DFT results

compound & system & theory & calculated band gap [eV] & lab value \\
\hline
(10$\bar{1}$1) hexagonal diamond silicon surface & slab thickness 10.3 Å, H-passivated & HSE12s & 1.46 & bulk Si (4-layer polytype, P63/mmc): band gap 1.2 eV (optical transmission) \\